Computed values

InAlAsSb [Pmm2] (-1.2% biaxial strain in the (100) plane) was studied in hybrid DFT (HSE06), where its computed smallest direct gap equals 0.998 eV.

Within hybrid DFT (HSE06), MgBeZn$_{2}$Te$_{4}$ (magnesium beryllium zinc telluride) [R3m, rhombohedral] is found to have a computed smallest direct gap of 2.593 eV.

AlGa$_{2}$BN$_{4}$ [P$\bar{4}$2m, tetragonal] was studied in SCAN+rVV10, where its computed smallest direct gap equals 3.317 eV.

Ga2Al2PAs3 [Pmm2] was studied in HISS, where its computed smallest direct gap equals 2.381 eV.

MgZn3S2Te2 [Pm] was studied in DFT (r2SCAN), where its computed smallest direct gap equals 1.214 eV.

SnB2TiO6 [R-3] (+1.6% biaxial strain in the (11-20) plane) was studied in rev-vdW-DF2, where its computed smallest direct gap equals 2.122 eV.

Within HSEsol, MgAg$_{2}$SnS$_{4}$ (magnesium silver tin sulfide) [I$\bar{4}$2m, tetragonal] (keeping the MgAg$_{2}$SnSe$_{4}$ lattice) is found to have a computed smallest direct gap of 1.410 eV.

Measurements on In3Al2P5 (alloy, P63mc) find a band gap of 2.23 eV (nanostructure, 300 K, photoluminescence). Within rev-vdW-DF2, In$_{3}$Al$_{2}$P$_{5}$ (indium aluminum phosphide) [I$\bar{4}$m2, tetragonal] is found to have a computed smallest direct gap of 1.199 eV.

Rb2AlH5 [P4/mmm] was studied in evGW0@r²SCAN, where its computed smallest direct gap equals 5.391 eV.

Within hybrid DFT (HSE06), ZnAl6SiN8 [P-42m] is found to have a computed smallest direct gap of 4.021 eV.

IrGaS (iridium gallium sulfide) [Pmn2$_{1}$, orthorhombic] was studied in DFT (PBEsol), where its computed smallest direct gap equals 0.893 eV.

In$_{3}$AlSb$_{4}$ (indium aluminum antimonide) [P$\bar{4}$m2, tetragonal] was studied in r²SCAN+D4+SOC, where its computed smallest direct gap equals 0.319 eV.

Ga$_{2}$AlTe$_{3}$ (gallium aluminum telluride) [C2/m, monoclinic] was studied in r²SCAN0, where its computed smallest direct gap equals 2.772 eV.

AlGaPSb [Pmm2, orthorhombic] was studied in DFT (r2SCAN), where its computed smallest direct gap equals 0.703 eV.

Within DFT (r2SCAN), InAl2N3 [Imm2] (+1.2% biaxial strain in the (001) plane) is found to have a computed smallest direct gap of 2.273 eV.

Within DD-RSH-CAM+SOC, LuGaO3 [R32] is found to have a computed smallest direct gap of 6.459 eV.